Simulation summary

Cu₂InAlO₄ in P2/m, +1% biaxial strain in the (100) plane; GW (G0W0@PBEsol); theoretical band gap: 2.21 eV
W₄AuGeC₂ in P6̄m2; HISS; volume: 13.4 Å³/atom
Li₄Tl₂Al₂Se₃S₅ in P1; ωB97X; theoretical band gap: 7.18 eV
SrCa2TeN4 in Pmn21; PET-MAD-S 1.6 (machine-learned potential); lowest optical phonon at the zone centre (negative if imaginary): 79.30 cm⁻¹
CH₄N₂O in Pnma; HSE06+BSE; binding energy of the lowest direct exciton: 2.433 eV; energy of the lowest bright exciton: 5.429 eV; refractive index at 589 nm with excitons: 1.686
GaSe (gallium monoselenide) in Fm3̄m; hybrid DFT (HSE06); volume: 20.5 Å³/atom; vs measured: GaSe (P63/mmc): volume = 24.24 Å³/atom (diffraction)
Sn₂PSe₂ in R3̄m, +1.6% uniaxial strain along [11-20]; r2SCAN+D3(BJ); mean transverse strain: -0.467 %
UNiC₂ in P4/nmm; rVV10; density of states within about 0.2 eV of the Fermi level: 1.067 states/eV per atom; spin polarisation near the Fermi level: 14.97 %; largest spin moment on one atom: 0.785 μB
CrRh₂Te₄ in C2/m; PBEsol+DMFT; largest lasting moment of a d shell in the paramagnet: 3.512 μB; largest instantaneous moment of a d shell: 3.726 μB
Sc₆AsS₄ in Cmcm; DFT (r2SCAN); density of states within about 0.4 eV of the Fermi level: 0.591 states/eV per atom
AgNi₃Cu₃Al in R3m; DFT-PBEsol; formation energy: -0.05 eV/atom
Hf₆AlGaN in P3m1, on the lattice of Hf6InGaN; DFT (r2SCAN); bulk modulus: 119 GPa
UFe₃B₂ in P6/mmm, +1.5% biaxial strain in the (0001) plane; DFT (r2SCAN) (remark: without LO-TO splitting); highest zone-center phonon frequency: 676 cm-1
SrGa₂P₂ in P6₃/mmc; SCAN0; onset of strong absorption (10 per μm): 3.230 eV; reflectance at 589 nm: 28.85 %; refractive index at 589 nm: 3.320; extinction coefficient at 589 nm: 0.047; refractive index at 193 nm: 1.740; extinction coefficient at 193 nm: 2.584
LaSnO₂Br in Fmm2; DFT (r2SCAN); formation energy: -2.55 eV/atom
Cr3Co7 in C2/m; hybrid DFT (HSE06); theoretical band gap: 0.00 eV
C12H14Cl4N4O2Pt in P-1, at 3 GPa; r2SCAN+D3(BJ); longest distance from N to its first shell of neighbours: 1.027 Å; change in volume: -11.78 %
In3S4 in Cmmm; DFT (r2SCAN); formation energy: -0.71 eV/atom
YZrCo2 in P4/mmm; MS0 (remark: doubtful: it includes the strain energy of another functional's geometry); formation energy: -0.42 eV/atom
NaLiSn4Cl10 in I422; r2SCAN+rVV10; theoretical band gap: 3.10 eV
MgCdSeTe in R3m; DFT (r2SCAN); hole mass (harmonic mean over directions): 0.314 m_e
SnGe3Te4 in R-3m; SevenNet-0 (machine-learned potential); shear modulus (Hill average): 30.71 GPa; Young's modulus (Hill average): 76.73 GPa; elastic constant C11: 89.03 GPa; elastic constant C12: 21.67 GPa; elastic constant C13: 40.71 GPa; elastic constant C33: 75.04 GPa; vs measured: SnGe3Te4 (alloy, R3m): shear modulus = 16.5 GPa (resonant ultrasound spectroscopy at room temperature), Young's modulus = 42.9 GPa (resonant ultrasound spectroscopy at room temperature)
TiWSe₄ in P2/m, on the lattice of HfWSe4; DFT (LDA); density of states within about 0.2 eV of the Fermi level: 0.691 states/eV per atom
TiMnIrRu in P4/nmm; hybrid DFT (HSE06) (remark: doubtful: it includes the strain energy of another functional's geometry); energy relative to the F-43m order: -22.85 meV/atom